When InSb2Se4Br (C2/m) is calculated with PBE0, the computed min. direct gap is 2.31 eV. Experiment gives it a band gap of 1.35 eV (UV-vis diffuse reflectance). When KCu3S2 (C2/m, no. 12) is calculated with LDA, the computed min. direct gap is 0.53 eV. In the lab, KCu3S2 (C2/m) shows a band gap of 1.46 eV (powder, UV-vis absorption). We ran DD-RSH-CAM on monoclinic NiP2 (C2/c, no. 15) (structure from r2SCAN relaxation) and found that its computed min. direct gap is 1.42 eV. In the lab, NiP2 (C2/c) shows a band gap of 0.73 eV (optical absorption edge at room temperature). When paramelaconite (Cu4O3) is calculated with revPBE, the computed min. direct gap is 0.29 eV. As measured, Cu4O3 (tetragonal paramelaconite, I41/amd) has a smallest direct gap of 1.65 eV (film, UV-vis transmittance and reflectance). We ran PBEsol on CsLiSO4 (Pnma, no. 62) and found that its computed min. direct gap is 5.30 eV. When rock-salt CdO is calculated with LAK, the computed min. direct gap is 1.42 eV. In the lab, it shows a smallest direct gap of 2.35 eV (295 K). We ran revTPSS on Zn2SiO4 (R-3, no. 148) and found that its computed min. direct gap is 2.89 eV. As measured, Zn2SiO4 (R-3) has a band gap of 5.4 eV (willemite). We ran HSE06+D3 on trippkeite (CuAs2O4) and found that its computed min. direct gap is 3.84 eV.